DFT results

compound; space group; method; remark; energy of formation [eV per atom]; experiment
tetragonal YC2; I4/mmm; PBEsol; -; -0.23; formation enthalpy -90.9 kJ/mol (give or take 0.059, at 298 K, by Knudsen effusion mass spectrometry)
Pt2RhAl; P4/mmm, tetragonal; r²SCAN+rVV10; -; -0.65; -
In2CH2; P-3m1, trigonal; PET-MAD-S 1.6 (machine-learned potential); -; 0.63; -
Al2B; R-3m, rhombohedral; PET-OMAD-S (machine-learned potential); -; 0.04; -
ordered Cd0.75Zn0.25S0.25Te0.75; R3m, rhombohedral; TM; doubtful: it includes the strain energy of another functional's geometry; -0.37; -
HfTaAl2; Cmmm, orthorhombic; SCAN; -; -0.32; -
Ti2Ni3Pd3; C222; PET-OMat-S (machine-learned potential); -; -0.49; -
PdAuAgIn; I-4m2, tetragonal; HSE06; -; -0.36; -
Ti6SiSn2; P-62m, hexagonal; HSE06; -; -0.53; -
Ti5Ir4Al; P4/mmm; r2SCAN; -; -0.78; -
SrCaLi2HfSe5; Cm; r²SCAN+D3(BJ); -; -1.83; -
NaSrSCl; R3m, rhombohedral; RPA@r²SCAN; -; -2.24; -
Ge2SnTeS3; Cm, monoclinic; LDA; doubtful: it includes the strain energy of another functional's geometry; -0.29; -
RbNa2Sc3Se6; Cm, monoclinic; LAK; doubtful: it includes the strain energy of another functional's geometry; -1.72; -
ScTiP2; R-3m, rhombohedral; MACE-MPA-0 (machine-learned potential); -; -1.32; -
BaPtPb3; I4mm, tetragonal; r2SCAN; -; -0.59; -
AuIrS2; R-3m, rhombohedral; r2SCAN; -; -0.46; -
Nb5Ag; P4/mmm; HSE06; -; 0.14; -
VZn3; P6_3/mmc, hexagonal; HSE06; doubtful: it includes the strain energy of another functional's geometry; -0.03; -
ordered Cs2ZnSn0.5Si0.5; Amm2, orthorhombic; PET-OMat-S (machine-learned potential); -; -0.11; -
Sr2PdAg; R3m, rhombohedral; vdW-DF-cx; -; -0.32; -
Ag2GeS2Te; Cmc2_1, orthorhombic; PBEsol; -; -0.15; -
SnZnSe2; P6_3mc, hexagonal; rVV10; -; -0.48; -
Ti3Cu2; I4/mmm; HSE06; -; -0.04; -
Zr3RhSi3Ge2; P-62m, hexagonal; r²SCAN+SOC; doubtful: it includes the strain energy of another functional's geometry; -0.55; -
VMoP2; Pmc21; PET-MAD-S 1.6 (machine-learned potential); -; -0.75; -
Cd2Sn2AsBiSb2; C2, monoclinic; PET-MAD-S 1.6 (machine-learned potential); -; -0.07; -
RbAlTe2; C2/c; r²SCAN+D3(BJ); -; -0.95; -
Sr2Ag; Pnnm, orthorhombic; AM05; doubtful: it includes the strain energy of another functional's geometry; -0.09; -
Mo2Co2PtNi; P4/mmm, tetragonal; PET-OMat-S (machine-learned potential); -; 0.10; -
CaMg2Ni2; I4/mmm, tetragonal; SCAN; -; -0.10; -
ordered W0.5Mo0.5Te1.25Se0.75; Pm, monoclinic; BEEF-vdW; doubtful: it includes the strain energy of another functional's geometry; -0.26; -